Simulation summary

| Compound | Symmetry | Case | Theory | Remark | Result | expt. |
|---|---|---|---|---|---|---|
| Mg2HgZnSe4 | P3m1 | - | DFT (PBEsol) | - | elastic Debye temperature θ_D 203.6 K | - |
| Cd2HgS3 | Cmc21 | - | hybrid DFT (HSE06) | - | computed energy gap 1.62 eV | - |
| SrCoS2O8 | C2/m | - | PET-OMat-S (machine-learned potential) | - | mean atomic volume 13.7 Å³ per atom | - |
| magnesium zirconium lead oxide (MgZrPbO5) | P-1 | - | DFT (r2SCAN) | - | mean atomic volume 12.8 Å³ per atom | - |
| MgLaPt2Zn2 intermetallic | P-3m1 | - | rSCAN | doubtful: it includes the strain energy of another functional's geometry | formation energy -0.86 eV/atom | - |
| TiTaNbIr intermetallic | F-43m | -0.5% biaxial strain in the (001) plane | MS1 | - | mean atomic volume 15.9 Å³ per atom | - |
| A-type Y2O3 | - | +2.4% biaxial strain in the (0001) plane, other dimensions held | DFT (PBEsol) | without LO-TO splitting | ω_max(Γ) 460 cm⁻¹ | unstrained Y2O3 (Ia-3): highest zone-centre phonon 592 cm⁻¹ (powder, Raman) |
| CuAu-ordered CuInS2 | P-4m2 | - | WC | doubtful: the gap is so narrow that the bands may be crossed or inverted | computed smallest valence-to-conduction band gap at the same k-point 0.100 eV | CuInS2 (tetragonal, I-42d): band gap 1.5 eV (direct) |
| lutetium gold oxide (Lu2AuO2) | I4/mmm | - | DFT (PBEsol) | - | compression modulus 102 GPa | - |
| MgMn4Sn intermetallic | F-43m | - | DFT (PBEsol) | without LO-TO splitting | ω_max(Γ) 334 cm⁻¹ | - |
| rubidium cadmium phosphide (Rb4CdP2) | R-3m | - | WC | doubtful: it includes the strain energy of another functional's geometry | formation energy -0.32 eV/atom | - |
| BAl3P3Sb | P3m1 | - | MACE-MPA-0 (machine-learned potential) | - | polycrystalline shear modulus in the Voigt-Reuss-Hill approximation 23.28 GPa; Hill-averaged Young's modulus 63.60 GPa; elastic stiffness constant C11 98.71 GPa; elastic stiffness constant C12 59.50 GPa; elastic stiffness constant C13 66.38 GPa; elastic stiffness constant C33 148.3 GPa | - |
| indium gallium phosphide (In2GaP3) | I-4m2 | -1.5% biaxial strain in the (001) plane | DFT-LDA | - | elastic strain energy 3.795 meV per atom; direction-averaged in-plane stress σ_ip (positive for tension) -1.686 GPa | - |
| LaNaOTe | P4/nmm | - | BEEF-vdW | - | polycrystalline shear modulus in the Voigt-Reuss-Hill approximation 27.49 GPa; Hill-averaged Young's modulus 69.54 GPa; elastic stiffness constant C11 95.95 GPa; elastic stiffness constant C12 30.12 GPa; elastic stiffness constant C13 29.94 GPa | - |
| indium gallium aluminum phosphide (In3Ga2Al2P7) | R3m | - | DFT (r2SCAN) | - | a 3.995 Å; lattice parameter c 68.73 Å; density ρ 3.958 g/cm3; ⟨d_NN⟩ 2.401 Å | - |
| cesium lithium zirconium selenide (Cs2Li2ZrSe4) | C222 | - | CAM-B3LYP | - | computed energy gap 6.30 eV | - |
| Ta2Nb intermetallic | C2/m | - | DFT (PBEsol) | - | mean atomic volume 17.6 Å³ per atom | - |
| TiPTe | Immm | on the lattice of TiPSe | PET-OMat-S (machine-learned potential) | without LO-TO splitting | ω_max(Γ) 442 cm⁻¹ | - |
| PtN2O2 | R-3m | - | r2SCAN+D3(BJ) | - | computed energy gap 2.01 eV | - |
| Lu2Ge2O7 | C2/m | - | DFT (r2SCAN) | - | relative permittivity ε_r (electronic contribution, averaged over directions) 3.330; long-wavelength index of refraction (isotropic average) 1.825 | - |
| GeO2 | I4/m | - | SevenNet-0+D3(BJ) (machine-learned potential) | - | softest optical mode frequency at q = 0 (negative if unstable) 123.9 cm⁻¹ | - |
| ClF | P21/c | at 1.5 GPa | rVV10 | - | softest optical mode frequency at q = 0 (negative if unstable) 63.68 cm⁻¹ | - |
| InBPAs | Pmm2 | - | DFT (r2SCAN) | - | mean atomic volume 19.7 Å³ per atom | - |
| hafnium zirconium boride (HfZrB4) | Immm | - | DFT (PBEsol) | - | electronic density of states near the Fermi level (within about 0.2 eV) 0.102 states/eV per atom; polycrystalline shear modulus in the Voigt-Reuss-Hill approximation 248.7 GPa; Hill-averaged Young's modulus 563.8 GPa; direction-averaged Drude plasma frequency 4.561 eV; mean ρ_0 × λ over crystal directions 22.58 10⁻¹⁶ Ω m²; Poisson's ratio (Hill) 0.133 | HfZrB4 (alloy, P6/mmm): Young's modulus 528.2 GPa (98% dense, micro-indentation) |